Simulation summary

When Na2SeO4 (disodium selenate) [Fddd] is calculated with DFT-PBEsol, the lattice constant a is 6.113 Å, the lattice constant b is 10.16 Å and the lattice constant c is 12.61 Å. Measurements on Na2SeO4 (Fddd) find a = 6.099, b = 10.163, c = 12.59 Å (diffraction, on the paper's own axes).

When a neutral Se-on-Te antisite in CrSeTe [P3m1] (27-atom cell) is calculated with rev-vdW-DF2, the mean outward shift of the defect site's first shell of neighbours is -0.086 Å and the largest shift of a host atom is 0.094 Å.

We ran SevenNet-l3i5 (machine-learned potential) on a neutral Sb-on-As antisite defect in ordered InAs0.5Sb0.5 [P3m1] (vs. pure elements, 36 atoms/cell) and found that its defect formation energy is 0.19 eV.

We ran DFT-r2SCAN on the (101) surface plane of CuAu-I-type PtMn (t_film = 8.9 Å) (remark: not the ground state) and found that its calculated band gap is 0.00 eV. Experimentally, bulk PtMn (P4/mmm) has a band gap of 0 eV (metallic, no gap).

We ran DFT-PBE on Si at the As position in ThCr2Si2-type BaRu2As2 (x_Si = 10%) and found that its density of states within about 0.4 eV of the Fermi level is 0.386 states/eV per atom.

We ran DFT-PBEsol on TiVRuC [P-3m1] and found that its density of states within about 0.4 eV of the Fermi level is 0.690 states/eV per atom, its shear modulus (Hill average) is 75.62 GPa, its Young's modulus (Hill average) is 205.8 GPa, its elastic constant C11 is 421.2 GPa, its elastic constant C12 is 163.3 GPa and its elastic constant C13 is 150.5 GPa.

When the (11-20) surface plane of ordered Sc0.5Al0.5N [P3m1] (t_film = 6.7 Å) is calculated with DFT (LDA) (remark: doubtful: it includes the strain energy of another functional's geometry), the surface energy is 1.74 J/m².

We ran DFT-PBEsol on the (100) surface plane of beta-tin-type indium monoantimonide (t_film = 11.6 Å) and found that its mean distance to the nearest neighbour is 3.013 Å, its distance between the film's outermost nuclei is 9.342 Å and its shortest distance between two atoms is 2.993 Å.

We ran GFN1-xTB (tight binding) on SnC2Si5 [Amm2] and found that its shear modulus (Hill average) is 37.83 GPa, its Young's modulus (Hill average) is 102.2 GPa, its highest zone-centre vibration of the computed cell is 660.0 cm⁻¹, its Poisson's ratio (Hill average) is 0.351, its longitudinal speed of sound in a polycrystal is 6.819 km/s and its transverse speed of sound in a polycrystal is 3.263 km/s.

When the (010) surface of SnGeTe2 [Cm] (6.4 Å film) is calculated with DFT-PBEsol, the ionization potential is 4.52 eV.

We ran DFT-HSE06 on SnPbGe2Se4 [Pm] (remark: doubtful: it includes the strain energy of another functional's geometry) and found that its energy of mixing from SnGeSe2 and PbGeSe2 in the Pmn21 structure is -22.34 meV/atom.

When VSn3S8 [P-3m1] is calculated with PBE+D3(BJ) (remark: doubtful: the cell's symmetry or starting geometry may have kept it from a lower structure), the energy of formation is -0.58 eV per atom.

When KNaSbNbO6 [F-43m] is calculated with DFT-PBE (remark: doubtful), the hole mass (harmonic mean over directions) is 1.456 m_e.

When a neutral Ge-on-Hf antisite defect (site 1 of 2) in ordered HfGe0.5Si0.5O4 [I-4] (24-site supercell) is calculated with HSE06@PBE, the calculated widest gap near the Fermi level is 3.759 eV and the calculated gap between filled and empty levels is 3.759 eV.

We ran HSE06@PBE on the (110) surface plane of thortveitite-type magnesium diarsenate [C2/m] (t_film = 15.3 Å) and found that its calculated smallest direct gap is 5.426 eV.

When ordered HfS0.5Se1.5 [Pm] is calculated with DFT (LDA), the hole mass (harmonic mean over directions) is 0.237 m_e.

We ran PET-OMat-S (machine-learned potential) on the (10-10) surface plane of hexagonal cadmium(II) telluride (t_film = 15.8 Å) and found that its surface energy is 0.17 J/m².

When the neutral Zn vacancy (site 2 of 3) in BeZn3S4 [R3m] (32-site supercell) is calculated with DFT-r2SCAN, the mean outward shift of the defect site's first shell of neighbours is -0.071 Å and the largest shift of a host atom is 0.083 Å.

We ran PET-MAD-S 1.6 (machine-learned potential) on the (100) surface plane of ordered Hf0.5Zr0.5Si2 [Pmma] (t_film = 5.5 Å) and found that its surface energy is 1.81 J/m².

We ran LDA+U on a two-dimensional crystal of VOCl (vanadium oxymonochloride) [Pmmn] (1L nanosheet) and found that its largest spin moment on one atom is 1.853 μB.

We ran DFT-r2SCAN on Mn3Co2Ni7 [P2/m] and found that its mean distance from Mn to its 12 nearest neighbours is 2.523 Å.

We ran DFT (LDA) on a two-dimensional crystal of InTe (indium(II) telluride) [P6_3/mmc] (1L nanosheet) and found that its mean electron mass is 0.14 electron masses.

When a neutral S vacancy in 1T-TiS2 [P-3m1] (27-atom cell, Ti-rich) is calculated with PBE+D3(BJ), the defect formation energy is 0.19 eV.

When the (11-20) surface plane of Hg3SeTe2 [P3m1] (t_film = 9.1 Å) is calculated with DFT-PBE, the ionization potential is 4.93 eV.